Calculations on Li2VNbO6 [No. 225] with hybrid DFT (HSE06) yield a calculated smallest valence-to-conduction band gap at the same k-point of 1.748 eV.
Calculations on beta-SnS [No. 63] (+1.6% uniaxial strain along [001]) with rev-vdW-DF2 (remark: doubtful) yield a calculated smallest valence-to-conduction band gap at the same k-point of 0.998 eV. In the lab, unstrained SnS (orthorhombic, Pnma) shows a smallest direct gap of 1.3 eV (approximate).
Calculations on wurtzite MgTe [No. 186] (+3% biaxial strain in the (10-10) plane) with HSE06@PBE yield a calculated smallest valence-to-conduction band gap at the same k-point of 2.791 eV. Experiment gives unstrained MgTe (β, wurtzite, P63mc) a band gap of 3.49 eV (direct).
Calculations on NaLaW2Se8 [No. 82] with DFT-PBEsol yield a calculated smallest valence-to-conduction band gap at the same k-point of 0.501 eV.
Calculations on Li2BiNbO6 [No. 146] (+1% biaxial strain in the (10-10) plane) with DFT-PBE yield a calculated smallest valence-to-conduction band gap at the same k-point of 1.429 eV.
With mBJ, we obtain for Sc2InN3 [No. 71] (+2.4% biaxial strain in the (001) plane) a calculated smallest valence-to-conduction band gap at the same k-point of 2.690 eV.
Calculations on HfPtGe [F-43m] (on the lattice of TiPtGe) with hybrid DFT (HSE06) yield a calculated smallest valence-to-conduction band gap at the same k-point of 2.951 eV.
Calculations on MgCdSSe [No. 156] (-1.2% biaxial strain in the (10-10) plane) with HSE06@PBE yield a calculated smallest valence-to-conduction band gap at the same k-point of 2.195 eV.
With DFT-PBEsol, we obtain for Cd3SSe2 [No. 119] a calculated smallest valence-to-conduction band gap at the same k-point of 0.607 eV.
With B3LYP, we obtain for K2ClBr [P4/mmm] (at 4.5 GPa) a calculated smallest valence-to-conduction band gap at the same k-point of 6.770 eV.
Calculations on HfS2 [No. 164] (on the lattice of HfSe2) with DFT (LDA) yield a calculated smallest valence-to-conduction band gap at the same k-point of 1.773 eV.
Calculations on YSc2In2N5 [No. 44] with PBEsol0 yield a calculated smallest valence-to-conduction band gap at the same k-point of 2.704 eV.
With GW (G0W0@PBE), we obtain for 4H-SiC [P63mc] a calculated smallest valence-to-conduction band gap at the same k-point of 4.327 eV. Experiment gives SiC (cubic, F-43m) a smallest direct gap of 6.0 eV (300 K).
Calculations on CdZn2Se3 [No. 156] (P3m1 order with 33% unlike pairs) with DFT-PBE yield a calculated smallest valence-to-conduction band gap at the same k-point of 0.711 eV.
Calculations on InGaN2 [No. 8] with DFT-PBEsol yield a calculated smallest valence-to-conduction band gap at the same k-point of 0.429 eV. When In0.5Ga0.5N (alloy, wurtzite, P63mc) is measured, the band gap is 1.75 eV (film, 295 K, optical absorption).
Calculations on CsGeI2Br [Pmmm] (+2% uniaxial strain along [100], other dimensions held) with PBE0 yield a calculated smallest valence-to-conduction band gap at the same k-point of 3.243 eV.
Calculations on Mo2S3Se [P3m1] with HSE06@PBE yield a calculated smallest valence-to-conduction band gap at the same k-point of 1.878 eV.
Calculations on Ba3HfSn2O9 [No. 123] with HSE06@PBE yield a calculated smallest valence-to-conduction band gap at the same k-point of 3.448 eV.
Calculations on HfSSe [No. 12] (+2.4% shear strain between [010] and [100]) with rev-vdW-DF2 yield a calculated smallest valence-to-conduction band gap at the same k-point of 0.547 eV.
With DFT-PBEsol, we obtain for CrVO4-type TiSiO4 a calculated smallest valence-to-conduction band gap at the same k-point of 1.784 eV.
Calculations on a 2D sheet of PtSe2 with HSE06@PBE yield a calculated smallest valence-to-conduction band gap at the same k-point of 2.111 eV.
With optB88-vdW, we obtain for a 2D sheet of SnGeBi4Te8 a calculated smallest valence-to-conduction band gap at the same k-point of 0.467 eV.
With hybrid DFT (HSE06), we obtain for K2CuBiBr6 [No. 225] a calculated smallest valence-to-conduction band gap at the same k-point of 2.731 eV.
With GW (G0W0@PBEsol), we obtain for K2SeBr6 [No. 225] a calculated smallest valence-to-conduction band gap at the same k-point of 3.238 eV.